Calculated properties

BaSnF6 (Fm-3m, no. 225) by HSE06 hybrid DFT → theoretical width of the largest electronic gap close to E_F 8.130 eV, theoretical electronic gap between occupied and empty levels 8.130 eV
Pb3SnSe4 (P-1, no. 2) by HSE06 hybrid DFT → theoretical width of the largest electronic gap close to E_F 0.476 eV, theoretical electronic gap between occupied and empty levels 0.476 eV
rhombohedral LaAlO3 (R-3c, no. 167), Lu-for-La substitution (Lu_La), 1/8 substitution by DFT (PBEsol) → theoretical width of the largest electronic gap close to E_F 4.165 eV, theoretical electronic gap between occupied and empty levels 4.165 eV; vs measured: undoped LaAlO3 (rhombohedral perovskite, R-3c): band gap = 5.5 eV (single crystal, 300 K, VUV optical absorption)
Na2FeBr4 (Cmmm, no. 65) by r2SCAN meta-GGA → theoretical width of the largest electronic gap close to E_F 1.175 eV, theoretical electronic gap between occupied and empty levels 1.175 eV
BaLaAgS3 (C2/m, no. 12), neutral La-on-Ag antisite (La_Ag), 36-atom supercell by MS1 (remark: doubtful: the moment doesn't fit the electron count, so bands are partly filled on this k-mesh) → theoretical width of the largest electronic gap close to E_F 1.615 eV, theoretical electronic gap between occupied and empty levels 0.000 eV
Sc4InAlN6 (Pmm2), neutral Sc-on-Al antisite, 48-atom cell by HSE06 hybrid DFT → theoretical width of the largest electronic gap close to E_F 1.649 eV, theoretical electronic gap between occupied and empty levels 1.649 eV
Ba3MgFe2O9 (P-3m1, no. 164) by MN12-SX → theoretical width of the largest electronic gap close to E_F 1.508 eV, theoretical electronic gap between occupied and empty levels 1.508 eV, largest single-site spin moment (m_max) 2.700 Bohr magnetons
MgCd2SeTe2 (Cm, no. 8), neutral missing Te atom (v_Te) (site 2 of 4), 36-atom supercell by TASK → theoretical width of the largest electronic gap close to E_F 2.234 eV, theoretical electronic gap between occupied and empty levels 2.234 eV
Zn3Se2Te (I-4m2), As substituting for Se, 1 in 10 by r2SCAN meta-GGA → theoretical width of the largest electronic gap close to E_F 1.563 eV, theoretical electronic gap between occupied and empty levels 0.000 eV
MgCN2 (R-3m, no. 166) by HSE06 hybrid DFT → theoretical width of the largest electronic gap close to E_F 5.090 eV, theoretical electronic gap between occupied and empty levels 5.090 eV
CaZn7O8 (P3m1, no. 156), Hg-for-Zn substitution (Hg_Zn) (site 3 of 3), 14.3% Hg-doped by HSE06 hybrid DFT → theoretical width of the largest electronic gap close to E_F 1.821 eV, theoretical electronic gap between occupied and empty levels 1.821 eV
Cs3ReO4 (Imm2, no. 44), Tc-for-Re substitution (Tc_Re), 1/4 substitution by HSE06 hybrid DFT → theoretical width of the largest electronic gap close to E_F 2.192 eV, theoretical electronic gap between occupied and empty levels 2.192 eV
KCrSeTe (R3m, no. 160) by HSE06 hybrid DFT → theoretical width of the largest electronic gap close to E_F 1.085 eV, theoretical electronic gap between occupied and empty levels 1.085 eV, largest single-site spin moment (m_max) 3.349 Bohr magnetons
Gd2SiO5 (P21/c), F substituting for O (site 2 of 5), 1 in 20 by HSE06 hybrid DFT → theoretical width of the largest electronic gap close to E_F 6.041 eV, theoretical electronic gap between occupied and empty levels 0.000 eV; vs measured: undoped Gd2SiO5 (monoclinic, P21/c): band gap = 5.95 eV (single crystal)
Bi3Te2Se (P-3m1), neutral Se vacancy, 36-atom cell by B1WC (remark: doubtful) → theoretical width of the largest electronic gap close to E_F 0.464 eV, theoretical electronic gap between occupied and empty levels 0.464 eV
ordered MgSnP0.5As1.5 (C2, no. 5), Bi-for-Sn substitution (Bi_Sn), 1/8 substitution by mBJ → theoretical width of the largest electronic gap close to E_F 0.514 eV, theoretical electronic gap between occupied and empty levels 0.000 eV